First-principles data

According to rVV10, TlAuBr$_4$ [C2/m] (-2.25% biaxial strain in the (010) plane) has a V/N of 32.0 A^3/atom.

At the SCAN level, Ba2ScSbO6 [Fm-3m] (+1.5% biaxial strain in the (001) plane) shows a V/N of 14.1 A^3/atom.

According to PBEsol, FeNaCs$_2$Cl$_6$ double perovskite (+2.25% shear strain between [001] and [110]) has a largest local spin magnetic moment μ$_{spin}$ of 3.899 μB, a strain energy per atom of 0.490 meV/atom and a shear stress of 0.257 GPa. When unstrained FeNaCs2Cl6 (Fm-3m) is measured, the ordered moment is 3.4 μB (for Fe, 1.5 K, neutron powder diffraction).

At the PBEsol level, AlCaSi [Cmcm] shows a V/N of 20.3 A^3/atom.

According to PBEsol, CaO$_3$ [Aea2] (remark: without LO-TO splitting) has a highest phonon wavenumber at q = 0 (without LO–TO splitting) of 923 cm⁻¹.

According to HSE12, CuAlTi$_2$ [P4/mmm] (on the lattice of Ti2AlAg) has a near-Fermi-level density of states (DOS, window half-width ≈ 0.2 eV) of 0.403 states/eV per atom, a spin polarisation of the electronic states near the Fermi level of 19.09 % and a largest local spin magnetic moment μ$_{spin}$ of 0.904 μB.

According to HSE06, HfSeH$_2$ [R3m] has a V/N of 11.9 A^3/atom.

At the r2SCAN level, InSc$_2$YN$_4$ [Pmmm] (remark: doubtful) shows an isotropic average of the lattice thermal conductivity tensor at 300 K of 6.636 W/m-K and a κ$_l$,avg (300 K, no isotope scattering) of 6.638 W/m-K.

According to LDA, AgPd$_2$Sc$_3$ [P4/mmm] has a formation energy per atom of -0.71 eV per atom.

At the PET-OMat-S (machine-learned potential) level, ZrTiSi [P-62m] shows a modulus of rigidity (Hill average) of 70.38 GPa, a VRH Young's modulus of 178.4 GPa, an elastic modulus C$_{11}$ of 217.5 GPa, an elastic modulus C$_{12}$ of 80.80 GPa, an elastic modulus C$_{13}$ of 95.34 GPa and an elastic modulus C$_{33}$ of 176.7 GPa.

According to mBEEF, ZrHf$_2$SeS$_5$ [Cm] has a CBM effective mass of 0.62 mₑ.

According to GFN1-xTB (tight binding), GeSi5 [Imm2] (+1% uniaxial strain along [001]) has a strain energy per atom of 0.605 meV/atom and a tension-positive uniaxial stress of 0.875 GPa.

At the HISS level, Cs2NaLiSe2 [P-4m2] shows a theoretical energy gap of 3.57 eV.

According to PBEsol, Ca4PBiBrCl [P2/m] has a transverse acoustic velocity v$_T$ in polycrystalline form of 2.058 km s⁻¹ and an elastic Debye temperature θ$_D$ of 224.0 K.

At the r2SCAN level, ordered Rb$_{0.5}$K$_{0.5}$AuC$_2$ [I4/mmm] shows a static dielectric constant of 7.9.

According to r2SCAN, RhIrP$_2$S$_2$ [P2$_1$] (remark: doubtful) has a CBM effective mass of 1.39 mₑ.

At the PBEsol level, ZrTiAg [I4mm] (-2% uniaxial strain along [100]) shows a lowest optical-branch frequency at the BZ center (negative for an imaginary mode) of 123.5 cm⁻¹.

At the PET-OMAD-S (machine-learned potential) level, AuKO$_2$ [Cmcm] shows a V/N of 19.2 A^3/atom. Experimentally, AuKO2 (Pmmm) has a volume of 15.75 Å³/atom (diffraction).

According to r2SCAN+rVV10, Ni$_2$RuMo [I$\bar{4}$m2] has a near-Fermi-level density of states (DOS, window half-width ≈ 0.2 eV) of 0.899 states/eV per atom and a mean carrier speed at the Fermi energy of 2.865 10⁵ m/s.

According to LDA, InBr$_2$ [C2/m] has a theoretical direct gap E$_g$,dir of 2.036 eV.

According to optB88-vdW, Ru$_5$TaSi$_4$ [P4/mmm] (+1.5% biaxial strain in the (110) plane) (remark: doubtful) has a strain energy per atom of 5.637 meV/atom.

At the DD-r2SCANH level, skippenite (Bi2Se2Te) [R-3m] (-0.75% biaxial strain in the (0001) plane) shows a theoretical energy gap of 1.26 eV. As measured, unstrained Bi2Se2Te (alloy, R-3m) has a band gap of 0.25 eV (ARPES at 10-80 K).

According to r2SCAN, In$_2$Pd$_2$Co [P3m1] (remark: doubtful) has an incompressibility of 108 GPa.

According to r2SCAN, CdAlGaSe3Te [P1] (-1.5% biaxial strain in the (100) plane) has a V/N of 27.4 A^3/atom.

According to AM05, Ni$_2$CoMgC [P4/mmm] has a near-Fermi-level density of states (DOS, window half-width ≈ 0.2 eV) of 0.692 states/eV per atom.

At the rVV10 level, Sn2ZrF8 [C2/m] (-1.2% biaxial strain in the (001) plane) (remark: without LO-TO splitting) shows a highest phonon wavenumber at q = 0 (without LO–TO splitting) of 570 cm⁻¹.

According to PET-MAD-S 1.6 (machine-learned potential), AlInCaCl$_6$ [P312] has a modulus of rigidity (Hill average) of 6.09 GPa, a VRH Young's modulus of 16.61 GPa, an elastic modulus C$_{11}$ of 39.49 GPa, an elastic modulus C$_{12}$ of 24.63 GPa, an elastic modulus C$_{13}$ of 13.69 GPa and an elastic modulus C$_{33}$ of 19.14 GPa.

According to mBEEF, InAu$_2$Pt [I$\bar{4}$m2] has a near-Fermi-level density of states (DOS, window half-width ≈ 0.2 eV) of 0.292 states/eV per atom and a mean carrier speed at the Fermi energy of 9.694 10⁵ m/s.

At the WC level, Ir$_3$Nb [P6$_3$/mmc] shows a theoretical energy gap of 0.00 eV.

According to PBEsol, Be$_2$C$_3$ [Pnnm] (+3.6% uniaxial strain along [010]) has a strain energy per atom of 6.483 meV/atom and a tension-positive uniaxial stress of 6.981 GPa.

At the PBEsol level, Mg2Ta2O7 [C2/m] shows a formation energy per atom of -2.83 eV per atom.

According to GW (G0W0 from r2SCAN), Cd$_4$Hg$_2$S$_3$Se$_3$ [P3m1] has a theoretical energy gap of 0.83 eV.